DFT results

1. Tl2BiSbTe4 in C2/m, +0.75% uniaxial strain along [100]: GGA-PBE volume per atom 35.3 Å^3/atom
2. galena (PbS) in Fm-3m: PET-OMat-S (machine-learned potential) volume per atom 27.0 Å^3/atom; vs observed: volume 25.91 Å³/atom (150 K, diffraction)
3. YBiIn2O6 in P-3m1, +1.5% biaxial strain in the (0001) plane: GGA-PBEsol volume per atom 14.8 Å^3/atom
4. WMoS2Se2 in Pm, +3% biaxial strain in the (001) plane: PBE+D3(BJ) a 5.735 Å, b 3.313 Å, c-axis lattice parameter 12.38 Å, mass density 7.175 g cm⁻³, average nearest-neighbour interatomic distance 2.466 Å, min. Mo–1NN distance 2.415 Å
5. InSc2AlN4 in I-4m2: DFT-LDA directionally averaged hole effective mass (harmonic mean) 0.682 m_0
6. La2NiLiSb4 in P-4m2, -2% biaxial strain in the (100) plane: MACE-MPA-0 (machine-learned potential) energy relative to the unstrained structure 7.231 meV per atom, average in-plane normal stress (+ tensile, − compressive) -2.341 GPa
7. CaMn2P2 in P-3m1, spins alternating (11-20) planes: GGA-PBE magnetic moment per atom 0.00 μ_B/atom
8. GeSi7 in R3m, on the lattice of SnSi7: GGA-PBEsol average nearest-neighbour interatomic distance 2.406 Å, mean distance between the germanium site and the 4 closest atoms 2.431 Å
9. Zr2Ge2SeS in P4mm: GGA-PBE calculated Eg 0.00 eV
10. In2Sn in Fm-3m: PET-OMAD-S (machine-learned potential) volume per atom 29.9 Å^3/atom
11. MgCd2ZnS4 in P3m1, +1% uniaxial strain along [1-100]: GGA-PBEsol volume per atom 22.9 Å^3/atom
12. Be3TlNiF9 in P-6c2: r²SCAN highest spin magnetic moment among all atomic sites 1.790 μ_B